Computed values

A15 Nb₃Au, biaxial ε_∥ = +3%, (111) plane by HSE12 → calculated E_g 0.00 eV [observed: unstrained Nb3Au (Pm-3n): band gap = 0 eV (a metal, no gap)]
C₂₂H₁₂S₂ (P2₁), at p = 6 GPa by SCC-DFTB+LJ (tight binding) → calculated E_g 1.53 eV
YTaIr2Sb2 (Pmn21) by BLYP → calculated E_g 0.84 eV
TiPdGe (P-62m), uniaxially strained by +2.4% along [0001], zero transverse strain by HSE12s → calculated E_g 0.00 eV
Cu₂HfTe₃ (C2/m), -2.4% uniaxial deformation along [100] by BEEF-vdW → calculated E_g 0.29 eV
K3MoTe4 (I-43m) by DFT (PBEsol) → calculated E_g 0.00 eV
YPd₂Mg₃ (P6/mmm) by HSE03 → calculated E_g 0.00 eV
NaInPH (P6₃mc) by AM05 → calculated E_g 1.47 eV